Calculated properties

formula; space group; experiment; theory; atomic volume [A^3/atom]
tetragonal Mn3Fe3Ga2; P-4m2, no. 115; -; DFT (r2SCAN); 13
monoclinic BaAs2P; C2/m, no. 12; -; DFT (r2SCAN); 27
monoclinic CsSO3F; P21/c, no. 14; -; r²SCAN+rVV10; 18
monoclinic ScHf6N; C2/c, no. 15; -; DFT (r2SCAN); 20
cubic Sc3SnO; Pm-3m, no. 221; -; DFT (r2SCAN); 17
orthorhombic YMnSi; Pnma, no. 62; -; DFT (r2SCAN); 19
cubic KY3F10; -; volume = 13.77 Å³/atom (293 K, diffraction); DFT (r2SCAN); 14
tetragonal Hf2TiN3; I4/mmm, no. 139; -; DFT (r2SCAN); 11
monoclinic FeCo6Ga3; P21/m, no. 11; -; DFT (r2SCAN); 12
orthorhombic KBaHg6; Amm2, no. 38; -; DFT (r2SCAN); 30
tetragonal Fe4Co5; I4/mmm, no. 139; -; DFT (r2SCAN); 11
cubic AuZnAl; F-43m, no. 216; -; DFT (r2SCAN); 18